Crystal & Symmetry & System & Method & Remark & Result & measured \\
\hline
tetragonal CdPbH4 & P4/mmm & at p = 4 GPa & DFT (LDA) & - & near-Fermi-level density of states (DOS, window half-width ≈ 0.2 eV) 0.147 states/eV per atom & - \\
HfCdSi$_{2}$O$_{7}$ & C2 & - & DFT (PBEsol) & - & hole conductivity effective mass (directional harmonic mean) 2.101 m0 & - \\
SnHfS4 & Cmmm & - & r²SCAN+rVV10 & - & near-Fermi-level density of states (DOS, window half-width ≈ 0.2 eV) 0.032 states/eV per atom & - \\
Ge3N4 & I-43d & - & DFT (r2SCAN) & doubtful: it includes the strain energy of another functional's geometry & E − E(P63/m) 57.67 meV per atom & - \\
In3Ga2P3As2 & R3m & at 4 GPa & B3LYP & - & calculated minimum direct band gap 1.376 eV & - \\
InBi & Pmmn & - & vdW-DF2 & - & volume per atom 36 Å³/atom & InBi (P4/nmm): volume 29.88 Å³/atom (diffraction) \\
ordered Sc$_{0.6}$In$_{0.4}$N & R$\bar{3}$m & - & DFT (PBEsol) & - & electron band mass 0.60 m0 & - \\
SnCSi$_{6}$ & P$\bar{4}$2m & - & DFT (PBE) & - & volume per atom 19 Å³/atom & - \\